{"compound": "γ-nickel orthosilicate", "experiment": "highest zone-centre phonon 848 cm⁻¹ (Raman)", "method": "HSE06", "ω_max(Γ) in HSE06 without LO-TO splitting [cm⁻¹]": 845, "absolute Raman efficiency of the dominant line above 50 cm⁻¹ at the HSE06 level [10⁻⁹ per cm and steradian]": 20.3, "HSE06 Raman efficiency summed over all non-longitudinal modes above 50 cm⁻¹ [10⁻⁹ per cm and steradian]": 27.0, "HSE06 area fraction of the strongest peak in the Raman spectrum [%]": 75, "wavenumber of the most intense Raman band calculated with HSE06 [cm⁻¹]": 845}
{"compound": "La3FeO6", "space_group": "Cmc2_1, orthorhombic", "method": "HSE06", "ω_max(Γ) in HSE06 without LO-TO splitting [cm⁻¹]": 653, "IR intensity of the strongest mode (HSE06) [km/mol per formula unit]": 875, "volume-normalised total infrared band strength at the HSE06 level [km/mol per Å³]": 52.98, "fraction of the total IR intensity in the strongest line (HSE06) [%]": 10}
{"compound": "RbKSn2O3", "space_group": "R-3m, rhombohedral", "method": "HSE06", "ω_max(Γ) in HSE06 without LO-TO splitting [cm⁻¹]": 714}
{"compound": "KTb2CuSe4", "space_group": "Cmcm, orthorhombic", "method": "HSE06", "ω_max(Γ) in HSE06 without LO-TO splitting [cm⁻¹]": 207, "absolute Raman efficiency of the dominant line above 50 cm⁻¹ at the HSE06 level [10⁻⁹ per cm and steradian]": 232.5, "HSE06 Raman efficiency summed over all non-longitudinal modes above 50 cm⁻¹ [10⁻⁹ per cm and steradian]": 1082.0, "HSE06 area fraction of the strongest peak in the Raman spectrum [%]": 21, "wavenumber of the most intense Raman band calculated with HSE06 [cm⁻¹]": 167}
{"compound": "tin disulfide (SnS2)", "space_group": "Ibam, orthorhombic", "experiment": "SnS2 (P-3m1): highest zone-centre phonon 339 cm⁻¹ (single crystal, room-temperature far-infrared reflectivity)", "method": "HSE06+D3", "ω_max(Γ) in HSE06 without LO-TO splitting [cm⁻¹]": 415, "fraction of the total IR intensity in the strongest line (HSE06) [%]": 68, "IR intensity of the strongest mode (HSE06) [km/mol per formula unit]": 490, "volume-normalised total infrared band strength at the HSE06 level [km/mol per Å³]": 8.82, "wavenumber of the most intense infrared band calculated with HSE06 [cm⁻¹]": 301}
{"compound": "PbMg2O4", "space_group": "Imma, orthorhombic", "method": "HSE06", "ω_max(Γ) in HSE06 without LO-TO splitting [cm⁻¹]": 620, "IR intensity of the strongest mode (HSE06) [km/mol per formula unit]": 1141, "volume-normalised total infrared band strength at the HSE06 level [km/mol per Å³]": 49.08, "fraction of the total IR intensity in the strongest line (HSE06) [%]": 27, "wavenumber of the most intense infrared band calculated with HSE06 [cm⁻¹]": 376}
{"compound": "CaAu2S2", "space_group": "I41/amd", "method": "HSE06", "ω_max(Γ) in HSE06 without LO-TO splitting [cm⁻¹]": 374, "absolute Raman efficiency of the dominant line above 50 cm⁻¹ at the HSE06 level [10⁻⁹ per cm and steradian]": 361.3, "HSE06 Raman efficiency summed over all non-longitudinal modes above 50 cm⁻¹ [10⁻⁹ per cm and steradian]": 842.4, "HSE06 area fraction of the strongest peak in the Raman spectrum [%]": 43}
{"compound": "Gd5Ru2O12", "space_group": "C2/m", "method": "HSE06", "ω_max(Γ) in HSE06 without LO-TO splitting [cm⁻¹]": 737, "absolute Raman efficiency of the dominant line above 50 cm⁻¹ at the HSE06 level [10⁻⁹ per cm and steradian]": 25555.1, "HSE06 Raman efficiency summed over all non-longitudinal modes above 50 cm⁻¹ [10⁻⁹ per cm and steradian]": 37252.6, "HSE06 area fraction of the strongest peak in the Raman spectrum [%]": 69, "wavenumber of the most intense Raman band calculated with HSE06 [cm⁻¹]": 341}
{"compound": "K2Al2Te3S", "space_group": "C2", "method": "HSE06", "ω_max(Γ) in HSE06 without LO-TO splitting [cm⁻¹]": 429, "IR intensity of the strongest mode (HSE06) [km/mol per formula unit]": 788, "volume-normalised total infrared band strength at the HSE06 level [km/mol per Å³]": 9.41, "fraction of the total IR intensity in the strongest line (HSE06) [%]": 31, "wavenumber of the most intense infrared band calculated with HSE06 [cm⁻¹]": 429}
{"compound": "KGdS2", "space_group": "R-3m, rhombohedral", "method": "HSE06", "ω_max(Γ) in HSE06 without LO-TO splitting [cm⁻¹]": 266}
{"compound": "thulium cobaltite (TmCoO3)", "space_group": "Pnma, orthorhombic", "method": "HSE06", "ω_max(Γ) in HSE06 without LO-TO splitting [cm⁻¹]": 708, "IR intensity of the strongest mode (HSE06) [km/mol per formula unit]": 624, "volume-normalised total infrared band strength at the HSE06 level [km/mol per Å³]": 73.91, "fraction of the total IR intensity in the strongest line (HSE06) [%]": 17}
{"compound": "Sr2Sc2Sn2O", "space_group": "I4/mmm, tetragonal", "method": "HSE06", "ω_max(Γ) in HSE06 without LO-TO splitting [cm⁻¹]": 341}